Benchmark for C8H8Br2O (P21)

### Volume
| source | value | notes |
|---|---|---|
| r2SCAN+rVV10 | 11.15 Å³/atom | calculated |
| measured | 12.03 Å³/atom | 298 K, diffraction |